Calculated properties

LDA predicts that Mo2Nb2W3 [#166] has a density of states within about 0.4 eV of the Fermi energy of 0.473 states/eV per atom.
MACE-MPA-0 (machine-learned potential) gives a neutral Si vacancy (5-fold site) in La2Ir4GeSi3 [P-4m2] (30-atom cell, from the pure elements) a ΔE_f of 3.62 eV.
PBEsol gives neutral Vac(As) in As2BaCu4 [#166] (28 atoms/cell) an average displacement of first-nearest-neighbor atoms away from the defect site of -0.143 Å and a maximum change in position of a host atom of 1.271 Å.
r2SCAN gives Rh substituting for Cu in delafossite CuGaO2 [R-3m] (7.69% Rh) a calculated widest gap in the density of states around E_F of 0.458 eV and a calculated HOMO-LUMO gap of 0.261 eV. Measurements on undoped CuGaO2 (R-3m) find a band gap of 2.55 eV (powder, optical absorption).
PBEsol+SOC predicts that SeTeU [#62] has a density of states within about 0.4 eV of the Fermi energy of 1.748 states/eV per atom, a max. atomic spin moment m_s of 1.644 μ_B and a largest magnitude of the atomic orbital moment μ_L of 2.191 μ_B.
HSE06 gives a (100) thin film of Hf2ScZn9 (approximately 8 Å thick, indexed in the unit cell of the ordered structure) a workfunction of 4.02 eV.
r2SCAN+rVV10 gives neutral Vac(Sr) in As2FeRhSr [#119] (25 atoms per supercell, pure elements as reference) (remark: doubtful: it includes the strain energy of another functional's geometry) a ΔE_f of 2.94 eV.
r2SCAN+D4 predicts that a (10-10) slab of Al2B6Mg [#191] (t_film = 18.2 Å) has a density of states within about 0.2 eV of the Fermi energy of 0.130 states/eV per atom.
HSEsol predicts that a (10-10) slab of B6MgSc2 [#191] (t_film = 4.7 Å) has a workfunction of 4.30 eV.
WC predicts that AuCu5 [P-62m] (remark: doubtful: it includes the strain energy of another functional's geometry) has an enthalpy of formation of 0.00 eV atom⁻¹.
LDA (VWN) predicts that a neutral Ti vacancy (site 1 of 2) in Ti3WSi8 [C222] (24-atom cell) has a density of states within about 0.4 eV of the Fermi energy of 0.334 states/eV per atom.
rVV10 gives neutral Vac(Ag) in AgBiBr2S [#63] (30 atoms per supercell, pure elements as reference) a ΔE_f of 0.63 eV.